1. ordered CuIn0.5Ga0.5SeTe (space group C2), -3% isotropic strain within the (001) plane: DFT (r2SCAN) (remark: without LO-TO splitting) top zone-centre optical mode 231 cm^-1
2. F2 In1 O6 Sc1 Se2 (space group Pm): DFT (r2SCAN) (remark: without LO-TO splitting) top zone-centre optical mode 872 cm^-1
3. Se3 V2 (space group R-3c): DFT-PBEsol (remark: not the ground state; doubtful; without LO-TO splitting) top zone-centre optical mode 303 cm^-1
4. ordered In0.25Ga0.75Te0.5S0.5 (space group P3m1): PET-OMat-S+D3(BJ) (machine-learned potential) (remark: without LO-TO splitting) top zone-centre optical mode 295 cm^-1
5. YCuP (space group P-62m): DFT-PBEsol (remark: without LO-TO splitting) top zone-centre optical mode 346 cm^-1
6. Bi2 Cu2 O2 S1 Se1 (space group P4mm), -1.2% [001] uniaxial strain: r²SCAN+D3(BJ) (remark: without LO-TO splitting) top zone-centre optical mode 436 cm^-1
7. ordered AlAs0.25Sb0.75 (space group P3m1), -1.5% [0001] uniaxial strain: DFT (r2SCAN) (remark: without LO-TO splitting) top zone-centre optical mode 364 cm^-1
8. Heusler-type trimanganese silicide, -3.6% strain along the [001] axis, no transverse cell relaxation: PET-OMat-S (machine-learned potential) (remark: without LO-TO splitting) top zone-centre optical mode 382 cm^-1
9. ordered Cs0.5Li2.5Bi (space group P3m1): SG4 (remark: without LO-TO splitting) top zone-centre optical mode 435 cm^-1
10. Al1 As1 Bi1 P1 (space group Cc): DFT-PBEsol (remark: without LO-TO splitting) top zone-centre optical mode 403 cm^-1
11. ordered Hf0.2Zr0.8S0.6Se1.4 (space group P3m1): rVV10 (remark: without LO-TO splitting) top zone-centre optical mode 304 cm^-1
12. HgN2 (space group C2/m): DFT-PBEsol (remark: without LO-TO splitting) top zone-centre optical mode 2420 cm^-1
13. 15R-ZnS (space group R3m), +3% biaxial strain in the (0001) plane: DFT (r2SCAN) (remark: without LO-TO splitting) top zone-centre optical mode 331 cm^-1; vs experiment: unstrained ZnS (F-43m): highest zone-centre phonon 278 cm⁻¹ (at 16 K, by Raman scattering)
14. Co1 I1 O6 Sr1 (space group P312): SevenNet-l3i5 (machine-learned potential) (remark: without LO-TO splitting) top zone-centre optical mode 630 cm^-1
15. CrB-type tungsten monoboride: hybrid DFT (HSE06) (remark: without LO-TO splitting) top zone-centre optical mode 670 cm^-1
16. YPt2Zn3 (space group Imm2): MACE-MPA-0 (machine-learned potential) (remark: without LO-TO splitting) top zone-centre optical mode 263 cm^-1
17. stannite CZGeS, +2.4% strain along the [001] axis, no transverse cell relaxation: HISS (remark: without LO-TO splitting) top zone-centre optical mode 398 cm^-1
18. Cs2KRbAu2P2 (space group Pm): DFT (r2SCAN) (remark: without LO-TO splitting) top zone-centre optical mode 303 cm^-1
19. Cs2 S3 Si1 (space group C2/m), -1.5% [010] uniaxial strain: DFT-PBEsol (remark: without LO-TO splitting) top zone-centre optical mode 574 cm^-1
20. Au5 Cr2 Rh1 (space group I4/mmm): DFT-PBEsol (remark: without LO-TO splitting) top zone-centre optical mode 208 cm^-1
21. Au1 H2 K1 (space group Immm): vdW-DF-cx (remark: without LO-TO splitting) top zone-centre optical mode 1261 cm^-1
22. Ag2NaInI4 (space group P2/m): DFT (r2SCAN) (remark: without LO-TO splitting) top zone-centre optical mode 120 cm^-1
23. Ni1 Rh5 (space group P4/mmm), +2% [001] uniaxial strain: MACE-MPA-0 (machine-learned potential) (remark: without LO-TO splitting) top zone-centre optical mode 213 cm^-1
24. La3YSb4 (space group Cmmm): MACE-MPA-0 (machine-learned potential) (remark: without LO-TO splitting) top zone-centre optical mode 151 cm^-1
25. O4 S3 Sc4 (space group Amm2): DFT-PBEsol (remark: without LO-TO splitting) top zone-centre optical mode 596 cm^-1
26. Pb3 Se2 Sn3 Te4 (space group C2/m), -3% isotropic strain within the (010) plane: SevenNet-0 (machine-learned potential) (remark: without LO-TO splitting) top zone-centre optical mode 125 cm^-1
27. Mg4ZnO5 (space group Immm), at 2 GPa: DFT-PBEsol (remark: without LO-TO splitting) top zone-centre optical mode 617 cm^-1
28. cubic perovskite strontium ferrate(IV) (space group Pm-3m), +1.5% [001] uniaxial strain: DFT-PBEsol (remark: without LO-TO splitting) top zone-centre optical mode 544 cm^-1; vs experiment: unstrained SrFeO3 (cubic perovskite, Pm-3m): highest zone-centre phonon 559 cm⁻¹ (300 K, far-infrared ellipsometry)
29. Be2Zn2STe3 (space group Pm): DFT-PBEsol (remark: without LO-TO splitting) top zone-centre optical mode 518 cm^-1
30. ordered CsSr0.5Ca0.5H3 (space group Fm-3m): DFT-PBEsol (remark: without LO-TO splitting) top zone-centre optical mode 1255 cm^-1
31. In1 Rh3 Zn2 (space group P4/mmm): PET-OMat-S (machine-learned potential) (remark: without LO-TO splitting) top zone-centre optical mode 207 cm^-1
32. ordered Sc0.5Al0.5N (space group P2/m): DFT (r2SCAN) (remark: without LO-TO splitting) top zone-centre optical mode 775 cm^-1